Computed values

1. lithium niobium oxide (LiNbO<sub>3</sub>) (space group Amm2): PW91 theoretical minimum direct energy gap 3.173 eV [measured: LiNbO3 (R3c): smallest direct gap = 4.12 eV (optical absorption)]
2. D022 TaAl3 (space group I4/mmm), +1% uniaxial strain along [001]: DFT (PBE) (remark: without LO-TO splitting) highest-frequency Γ mode without LO–TO splitting 350 cm-1
3. GaB5N3Sb3 (space group C2): PBE+D3(BJ) volume 18.2 A^3/atom
4. SnSiC2 (space group P3m1): MACE-MPA-0 (machine-learned potential) K<sub>0</sub> 161 GPa
5. HfNF (space group P-1), +1% biaxial strain in the (001) plane: DFT (PBE) theoretical E<sub>gap</sub> 2.91 eV
6. nickel zinc tin oxide (NiZnSnO<sub>4</sub>) (space group Imma): PBE+U highest spin magnetic moment among all atomic sites 1.780 μB
7. FeCoPt2 (space group F-43m): DFT (r2SCAN) ΔE<sub>f</sub> -0.08 eV atom⁻¹
8. cesium sodium nickel oxide (CsNaNiO<sub>2</sub>) (space group C2/m): PBE+U volume 18.5 A^3/atom
9. CoAgSn2 (space group Pmn21), on the lattice of CoAgGe2: DFT (PBEsol) avg. NN distance r<sub>NN</sub> 2.450 Å, average distance from the Sn site to its 8 nearest neighbors 2.640 Å
10. Zr<sub>4</sub>O<sub>7</sub>Te (space group Pmm2): DFT (r2SCAN) theoretical E<sub>gap</sub> 0.28 eV
11. Li<sub>4</sub>OS (space group P-43m): DFT (PBEsol) density 1.236 g/cm^3, avg. NN distance r<sub>NN</sub> 1.846 Å, unit-cell parameter a 4.670 Å, average distance from the Li site to its 2 nearest neighbors 2.022 Å
12. In<sub>2</sub>TeSe, two-dimensional crystal, +3% biaxial strain in its plane: DFT (PBEsol) (remark: doubtful) electron affinity χ 4.79 eV
13. gallium aluminum antimonide (GaAl<sub>3</sub>Sb<sub>4</sub>) (space group Pmm2): DFT (PBEsol) unit-cell parameter a 4.513 Å, unit cell dimension b 5.855 Å, length of lattice vector c 8.429 Å, density 4.755 g/cm^3, avg. NN distance r<sub>NN</sub> 2.700 Å, minimum first-shell distance around Al 2.699 Å
14. B20 PtAl (space group P213): EAM (force field) volume 15.3 A^3/atom
15. potassium manganese oxide (K<sub>14</sub>Mn<sub>2</sub>O<sub>9</sub>) (space group P-3): PBE+U net spin moment 0.40 μ_B/atom
16. Ti-Mo compound TiMo (space group Cmmm), at 8 GPa: revTPSS theoretical E<sub>gap</sub> 0.00 eV
17. manganese molybdenum nitride (MnMoN<sub>2</sub>) (space group P-6m2): HSEsol highest spin magnetic moment among all atomic sites 3.644 μB
18. AuGaOSe (space group Pmm2), at 2 GPa: PBE+D3(BJ) volume 16.4 A^3/atom
19. In3ClBr2 (space group P-6m2): DFT (PBEsol) (remark: doubtful) unit-cell parameter a 4.308 Å, length of lattice vector c 12.14 Å
20. diamond cubic Si (space group Fd-3m): DFT (r2SCAN) K<sub>0</sub> 98 GPa [measured: bulk modulus = 99 GPa (experimental reference value)]
21. 2H-SiC, started as wurtzite: DFT (PBE) VRH shear modulus G 184.7 GPa, Young's modulus (Voigt–Reuss–Hill average) 430.1 GPa, elastic tensor component C<sub>11</sub> 493.6 GPa, elastic tensor component C<sub>12</sub> 101.4 GPa, elastic tensor component C<sub>13</sub> 50.14 GPa [measured: SiC (4-layer polytype, P63mc): Young's modulus = 405 GPa (ceramic, mixed 4H/6H, powder with 3.36 wt% O, 3.15 g/cm3); SiC (phase not stated): shear modulus = 187 GPa (ceramic)]
22. HfSiO<sub>4</sub> (space group P-6m2), -4.5% biaxial strain in the (0001) plane: AM05 theoretical E<sub>gap</sub> 4.60 eV [measured: unstrained HfSiO4 (amorphous): band gap = 6.0 eV]
23. Sc2AgGeN4 (space group P-6m2): PET-MAD-S 1.6 (machine-learned potential) (remark: without LO-TO splitting) highest-frequency Γ mode without LO–TO splitting 603 cm-1
24. copper tin zinc oxide (CuSn<sub>2</sub>ZnO<sub>4</sub>) (space group P4mm), at 8 GPa: DFT (LDA) DOS within ~0.2 eV of E<sub>F</sub> 0.215 states/eV per atom
25. B<sub>4</sub>NP<sub>3</sub> (space group Pmm2), on the lattice of B4NAs3: DFT (PBE) avg. NN distance r<sub>NN</sub> 1.859 Å, average distance from the P site to its 4 nearest neighbors 2.041 Å
26. orthorhombic La<sub>2</sub>TiO<sub>5</sub>, +2% biaxial strain in the (010) plane, other dimensions held: SevenNet-0 (machine-learned potential) energy relative to the unstrained structure 8.338 meV per atom, mean in-plane stress (negative in compression) 3.964 GPa
27. strontium iron titanium oxide (SrFe<sub>2</sub>TiO<sub>6</sub>) (space group P4/mmm): DFT (r2SCAN) DOS within ~0.2 eV of E<sub>F</sub> 0.393 states/eV per atom, spin polarization near the Fermi level 12.17 %, highest spin magnetic moment among all atomic sites 3.388 μB
28. GeSe, sheet, +2% biaxial strain in its plane: HSE06@PBE IP 4.75 eV
29. Au-Ag compound AuAg<sub>3</sub> (space group Pmmn), +1.2% uniaxial strain along [010]: DFT (PBEsol) (remark: doubtful) energy relative to the unstrained structure 0.864 meV per atom
30. Al<sub>2</sub>PAs (space group R3m), +1% biaxial strain in the (0001) plane: DFT (r2SCAN) theoretical E<sub>gap</sub> 1.81 eV
31. Ti<sub>4</sub>C<sub>3</sub>N (space group R-3m), +2.4% biaxial strain in the (0001) plane: CHGNet 0.3.0 (machine-learned potential) energy relative to the unstrained structure 12.66 meV per atom, mean in-plane stress (negative in compression) 8.153 GPa
32. Ag-Cu-Al compound AgCuAl (space group P3m1), +2.4% uniaxial strain along [0001]: DFT (PBEsol) volume 14.8 A^3/atom